Simulation summary

formula & symmetry & case & functional & remark & result & measured \\
\hline
Y$_6$Al$_2$CrN$_3$ & C2/m & - & DFT-r2SCAN & not the ground state & computed band gap 0.00 eV & - \\
MnP-type PdSi & - & under biaxial strain of -3% in the (001) plane & PET-OMAD-S (machine-learned potential) & - & strain-induced change in total energy 16.99 meV per atom; average in-plane stress (σ$_{xx}$ + σ$_{yy}$)/2 (tensile > 0) -6.130 GPa & - \\
Ti$_2$SiGe$_3$ & Cm & - & DFT-HSE06 & - & computed band gap 0.00 eV & - \\
YNiSb & F$\bar{4}$3m & under biaxial strain of -3.6% in the (001) plane & revTPSS & - & computed band gap 0.15 eV & - \\
MgTiIrAl & F$\bar{4}$3m & - & PBEsol+DMFT & - & largest persistent d-electron local moment in the paramagnet 0.000 Bohr magnetons; maximum instantaneous local moment of a d shell 1.637 Bohr magnetons & - \\
Ga$_2$GeSe & I$\bar{4}$2d & - & DFT-r2SCAN & doubtful & hole effective mass m$_h$* harmonically averaged over directions 0.131 m_0 & - \\
LiC & Immm & - & PBE0 & - & computed band gap 5.49 eV & - \\
Ag$_2$HgGeTe$_2$Se$_2$ & C2 & - & DFT-HSE06 & - & computed band gap 0.45 eV & - \\
BaLaZn$_2$Sb$_2$ & P$\bar{3}$m1 & - & rSCAN & - & computed band gap 0.00 eV & - \\
ScZrRhCu & F$\bar{4}$3m & under biaxial strain of +2.25% in the (001) plane & HISS & - & average DOS within approximately ±0.2 eV of the Fermi level 0.548 states/eV per atom; mean Fermi speed 5.113 10⁵ m/s; strain-induced change in total energy 11.49 meV per atom; average in-plane stress (σ$_{xx}$ + σ$_{yy}$)/2 (tensile > 0) 4.729 GPa & - \\
hexagonal Pd$_2$Ge & - & under biaxial strain of -1% in the (0001) plane & LAK & - & average DOS within approximately ±0.2 eV of the Fermi level 0.225 states/eV per atom; strain-induced change in total energy 1.373 meV per atom; average in-plane stress (σ$_{xx}$ + σ$_{yy}$)/2 (tensile > 0) -1.262 GPa & - \\
Ta$_4$Nb$_7$Mo & I4/mmm & - & DFT-r2SCAN & - & density ρ 11.43 g/cc; mean nearest-neighbour (NN) spacing 2.834 Å; a-axis length 4.652 Å; length of lattice vector c 19.74 Å; mean Mo–neighbor distance (8 nearest neighbors) 2.818 Å; mean Nb–neighbor distance (8 nearest neighbors) 2.845 Å & - \\
WOCl$_4$ & I4 & - & DFT (LDA) & - & computed band gap 1.79 eV & - \\
ZnAg & I4$_1$/amd & - & PBEsol+D3(BJ) & - & average DOS within approximately ±0.2 eV of the Fermi level 0.172 states/eV per atom; mean Fermi speed 12.94 10⁵ m/s & - \\
Al$_5$PAs$_3$Sb & R3m & - & DFT-PBEsol & - & hole effective mass m$_h$* harmonically averaged over directions 0.275 m_0; G$_{VRH}$ 37.68 GPa; Young's modulus (Voigt–Reuss–Hill average) 95.77 GPa; elastic constant C$_{11}$ 126.6 GPa; elastic constant C$_{12}$ 43.84 GPa & - \\
BeAg2GeTe3Se & P1 & +1.5% biaxial strain in the (001) plane & DFT-r2SCAN & - & strain-induced change in total energy 1.903 meV per atom; average in-plane stress (σ$_{xx}$ + σ$_{yy}$)/2 (tensile > 0) 0.736 GPa & - \\
GeSb$_2$Te$_4$ & R3m & under biaxial strain of +2% in the (0001) plane & rVV10 & - & strain-induced change in total energy 5.378 meV per atom; average in-plane stress (σ$_{xx}$ + σ$_{yy}$)/2 (tensile > 0) 1.266 GPa & - \\
Be$_2$Zn$_2$SeTe$_3$ & Cm & - & DFT-PBEsol & - & electron band mass 0.19 m_0 & - \\
Nb$_2$GaC MAX phase & - & under biaxial strain of +2.4% in the (11$\bar{2}$0) plane & DFT-r2SCAN & - & strain along the (11$\bar{2}$0) plane normal -1.658 % & - \\
Ca$_2$AgSn & Fm$\bar{3}$m & - & HSE12s & - & V/N 27.2 Å³/atom & - \\
SrCu$_3$S$_2$O$_2$ & Amm2 & - & WC & doubtful: it relaxed to a cell whose proportions differ from the given one's by over 8% & average DOS within approximately ±0.4 eV of the Fermi level 0.244 states/eV per atom; maximum phonon frequency at Γ (simulation cell) 455.4 cm⁻¹ & - \\
hcp Rb & P63/mmc & - & MS2 & - & average DOS within approximately ±0.2 eV of the Fermi level 0.882 states/eV per atom; mean Fermi speed 7.431 10⁵ m/s & - \\
LuCuGe & P6$_3$mc & - & DFT-r2SCAN & - & ρλ along the c-axis 110.0 10⁻¹⁶ Ω m² & - \\
w-BN & P63mc & +2.4% uniaxial strain along [1-100] & GFN1-xTB (tight binding) & - & V/N 6.0 Å³/atom & unstrained BN (F-43m): volume = 5.91 Å³/atom (diffraction) \\
MgAu2Ga & P4/mmm & - & DFT-r2SCAN & - & average DOS within approximately ±0.2 eV of the Fermi level 0.267 states/eV per atom; G$_{VRH}$ 11.60 GPa; Young's modulus (Voigt–Reuss–Hill average) 33.52 GPa; elastic constant C$_{11}$ 148.6 GPa; elastic constant C$_{12}$ 66.73 GPa; elastic constant C$_{13}$ 92.55 GPa & - \\
Hf$_4$PbGe & I422 & - & MACE-MPA-0 (machine-learned potential) & - & G$_{VRH}$ 57.65 GPa; Young's modulus (Voigt–Reuss–Hill average) 148.9 GPa; elastic constant C$_{11}$ 189.5 GPa; elastic constant C$_{12}$ 101.6 GPa; elastic constant C$_{13}$ 73.67 GPa; elastic constant C$_{33}$ 196.3 GPa & - \\
MgCdCuInSe4 & Cm & - & MACE-MPA-0 (machine-learned potential) & - & formation energy -0.67 eV per atom & - \\
Y$_2$ZrScP$_2$ & Immm & under biaxial strain of -0.8% in the (001) plane & DFT-PBEsol & - & average DOS within approximately ±0.2 eV of the Fermi level 1.041 states/eV per atom; strain-induced change in total energy 1.568 meV per atom; average in-plane stress (σ$_{xx}$ + σ$_{yy}$)/2 (tensile > 0) -1.638 GPa & - \\
K$_2$Ti$_2$O$_5$ & C2/m & - & DD-r2SCANH & - & computed band gap 6.62 eV & - \\
TaWTi$_2$C$_4$ & Pmm2 & - & DFT-PBEsol & - & frequency of the lowest Γ-point optical mode (negative values denote imaginary frequencies) 47.47 cm⁻¹ & - \\
CaNi$_2$Ga & R$\bar{3}$m & - & PBEsol+DMFT & - & largest persistent d-electron local moment in the paramagnet 0.065 Bohr magnetons; maximum instantaneous local moment of a d shell 0.948 Bohr magnetons; quasiparticle mass enhancement factor m*/m$_b$ 1.259 & - \\
B2 PdAl & - & - & HSEsol & - & V/N 13.9 Å³/atom & - \\